We ran r2SCAN on Hf2Co2Zn (P4/mbm) and found that its formation energy per atom is -0.2 eV atom⁻¹. We ran r2SCAN+rVV10 on La4CoCu3 (Pm) and found that its formation energy per atom is -0.1 eV atom⁻¹. Experimentally, TiO2 (P42/mnm) has a formation enthalpy of -218 kcal/mol, or -3.151 eV/atom (rutile, 298 K). When rutile titania is calculated with r2SCAN+rVV10, the formation energy per atom is -3.4 eV atom⁻¹. When Sn4Ag4Sr3 (Immm, #71) is calculated with r2SCAN+rVV10, the formation energy per atom is -0.5 eV atom⁻¹. When Ru4CaB4 (I41/acd, #142) is calculated with r2SCAN, the formation energy per atom is -0.4 eV atom⁻¹. When WTi (Fd-3m, #227) is calculated with r2SCAN, the formation energy per atom is 0.0 eV atom⁻¹. When VBiCaO5 (Pbca, #61) is calculated with r2SCAN, the formation energy per atom is -2.5 eV atom⁻¹. When AgCuSnTe3 (P21/m) is calculated with r2SCAN+rVV10, the formation energy per atom is -0.1 eV atom⁻¹. We ran r2SCAN+rVV10 on SnHgCs2Te4 (I-42m, #121) and found that its formation energy per atom is -0.7 eV atom⁻¹. Experiment gives ZrN (Fm-3m) a formation enthalpy of -365.3 kJ/mol (298.15 K). We ran r2SCAN on rock-salt ZrN (Fm-3m) (no spin) and found that its formation energy per atom is -1.9 eV atom⁻¹. When KNbS2 (P63/mmc) is calculated with r2SCAN, the formation energy per atom is -1.4 eV atom⁻¹. We ran HSE06 on AlZnON (Pca21, #29) and found that its formation energy per atom is -1.6 eV atom⁻¹. When Sn16Be15MgP32 (P-4, #81) is calculated with r2SCAN, the formation energy per atom is -0.3 eV atom⁻¹. When VIn3O6 (Ia-3, #206) is calculated with HSE06, the formation energy per atom is -1.9 eV atom⁻¹. We ran r2SCANh on NbTa3Bi8Y4O28 (P2/m, #10) and found that its formation energy per atom is -2.4 eV atom⁻¹. When AuK2As (Cmcm, #63) is calculated with r2SCAN, the formation energy per atom is -0.6 eV atom⁻¹. We ran r2SCAN+D4 on AgBi3 (Imm2) and found that its formation energy per atom is 0.2 eV atom⁻¹. We ran r2SCAN on HfZrAs (Pnma) and found that its formation energy per atom is -1.0 eV atom⁻¹. When ZnFeMn2N (P4/mmm, #123) is calculated with r2SCAN, the formation energy per atom is -0.3 eV atom⁻¹. Experimentally, NaTaO3 (orthorhombic perovskite, Pnma) has a formation enthalpy of -1378 kJ/mol (powder, 298 K, oxide melt solution calorimetry with thermochemical cycle). We ran r2SCAN+rVV10 on NaTaO3 (C2/m) and found that its formation energy per atom is -2.9 eV atom⁻¹. We ran r2SCAN on Ni2SrGe2 (I4/mmm, #139) and found that its formation energy per atom is -0.5 eV atom⁻¹. When Li24CoNb7O28 (P1) is calculated with r2SCAN, the formation energy per atom is -2.4 eV atom⁻¹. When ScInTe3 (Cmc21) is calculated with r2SCAN+rVV10, the formation energy per atom is -0.9 eV atom⁻¹. We ran r2SCAN on C15 Ni2Hf (Fd-3m, #227) and found that its formation energy per atom is -0.5 eV atom⁻¹. When Nb3Sb2Te5 (I-43m, #217) is calculated with r2SCAN+rVV10, the formation energy per atom is -0.5 eV atom⁻¹. When V2NbGaO8 (Cm, #8) is calculated with HSE06, the formation energy per atom is -2.5 eV atom⁻¹. When BeCdO2 (I-42d, #122) is calculated with r2SCAN+rVV10, the formation energy per atom is -2.1 eV atom⁻¹. We ran r2SCAN+U on Mo8Zr7GaO32 (C2, #5) and found that its formation energy per atom is -2.8 eV atom⁻¹. We ran r2SCAN+rVV10 on NdPS (Pnma, #62) and found that its formation energy per atom is -1.8 eV atom⁻¹. When Hg2CuBS4 (Pmn21, #31) is calculated with r2SCAN, the formation energy per atom is -0.3 eV atom⁻¹. When CdMg5O6 (C2/m, #12) is calculated with r2SCAN, the formation energy per atom is -2.7 eV atom⁻¹. As measured, GaSb (F-43m) has a formation enthalpy of -43.9 kJ/mol (298 K). When zinc-blende gallium(III) antimonide (F-43m, #216) (nonmagnetic calculation) is calculated with r2SCAN+rVV10, the formation energy per atom is -0.2 eV atom⁻¹.